DFT (PBEsol) predicts that Mg4W3TeO16 in C2 (remark: doubtful) has a hole conductivity effective mass (directional harmonic mean) of 4.631 m₀.

DFT (r2SCAN) predicts that the (11-20) surface of FeCo4Ni3 in R3m (6.1 Å film) has a surface formation energy of 2.47 J/m2.

vdW-DF-cx gives the (1 0 0) face of tetragonal yttrium platinum sulfide (Y5PtS4) in I4/mmm (5.9 Å slab) an electronic density of states near the Fermi level (within about 0.2 eV) of 0.683 states/eV per atom.

HISS predicts that Ti substituting for V in VW2B2 in P4/mbm (1 in 6) has an electronic density of states near the Fermi level (within about 0.4 eV) of 0.287 states/eV per atom.

hybrid DFT (HSE06) predicts that the (110) surface of CaBiO2I in Cmcm (5.2 Å film) has a calculated electronic band gap of 4.19 eV.

HSEsol gives cubic Cs1 N4 Nb1 Rb1 V1 in F-43m a calculated electronic band gap of 1.88 eV.

DFT (PBEsol) predicts that the neutral O vacancy (V_O) (next to 2 Co and 1 Ni) in monoclinic cobalt nickel oxide (Co3Ni2O8) in C2/m (relative to the pure elements, supercell of 26 atoms) has a defect formation enthalpy ΔH_f of 2.18 eV.

DFT (r2SCAN) gives CsAgF3 in I4/mcm an atomic volume of 17.5 Å³/atom. When it is measured, the volume is 17.94 Å³/atom (diffraction).